First-principles data

Compound	Space group	System	experiment	Functional	Result
manganese aluminum boride MAB phase	-	-2.4% uniaxial deformation along [100]	unstrained Mn2AlB2 (Cmmm): volume = 9.35 Å³/atom (diffraction)	PET-OMat-S (machine-learned potential)	cell volume per atom 9 Å³ per atom
Li<sub>8</sub>HfO<sub>6</sub>	R-3	-	-	SevenNet-l3i5+D3(BJ) (machine-learned potential)	enthalpy of formation -2.4 eV per atom